{"compound": "Nb9Os4Fe2", "space_group": "Cmm2", "method": "GGA-PBE", "volume [A^3/atom]": 16.3}
{"compound": "RuNiAl2", "space_group": "Pmmm", "system": "P4/mmm order with 33% unlike pairs", "method": "vdW-DF-cx", "volume [A^3/atom]": 12.6}
{"compound": "ZnSn3O4", "space_group": "No. 25", "system": "ordered, space group Pmm2, 45% unlike pairs", "method": "LDA", "volume [A^3/atom]": 16.7}
{"compound": "rhombohedral Bi", "space_group": "R-3m", "method": "MACE-MPA-0 (machine-learned potential)", "volume [A^3/atom]": 37.0, "measured": "volume 35.38 Å³/atom (diffraction)"}
{"compound": "VTiO4", "space_group": "No. 113", "system": "[110] axis strained uniaxially by +3%", "method": "SevenNet-l3i5 (machine-learned potential)", "volume [A^3/atom]": 10.7}
{"compound": "iron tetraboride (FeB4)", "space_group": "No. 58", "system": "-1.6% biaxial strain parallel to (100)", "method": "GGA-PBEsol", "volume [A^3/atom]": 6.9, "measured": "unstrained FeB4 (Pnnm): volume 7.28 Å³/atom (diffraction)"}
{"compound": "TiBiO3", "space_group": "No. 221", "system": "P = 4 GPa", "method": "GGA-PBEsol", "volume [A^3/atom]": 11.8}
{"compound": "ZnAl", "space_group": "No. 187", "method": "PBE+D3", "volume [A^3/atom]": 15.3}
{"compound": "ZrSi3C2Ge2", "space_group": "No. 156", "method": "PET-OMAD-S (machine-learned potential)", "volume [A^3/atom]": 14.9}
{"compound": "NbHf2TiO8", "space_group": "No. 65", "system": "+2.4% biaxial strain parallel to (001)", "method": "GGA-PBEsol", "volume [A^3/atom]": 12.1}
{"compound": "GeMoP2F4", "space_group": "Amm2", "method": "PET-MAD-S 1.6+D3(BJ) (machine-learned potential)", "volume [A^3/atom]": 20.8}
{"compound": "Sn2Cd3Pt3", "space_group": "No. 6", "method": "PET-OMAD-S (machine-learned potential)", "volume [A^3/atom]": 19.0}
{"compound": "stannic oxide (SnO2)", "space_group": "No. 154", "method": "SevenNet-l3i5 (machine-learned potential)", "volume [A^3/atom]": 18.0, "measured": "SnO2 (P42/mnm): volume 11.92 Å³/atom (diffraction)"}
{"compound": "Mn2SnS4", "space_group": "Cmmm", "system": "+2.4% biaxial strain in the (001) plane", "method": "GGA-PBEsol", "volume [A^3/atom]": 19.5}
{"compound": "V2MnCoO7", "space_group": "No. 5", "system": "[010] axis strained uniaxially by +1.5%", "method": "MACE-MPA-0 (machine-learned potential)", "volume [A^3/atom]": 13.1}
{"compound": "Mo4S5Se3", "space_group": "Pm", "system": "-0.8% biaxial strain in the (001) plane", "method": "PBE+D3(BJ)", "volume [A^3/atom]": 18.0}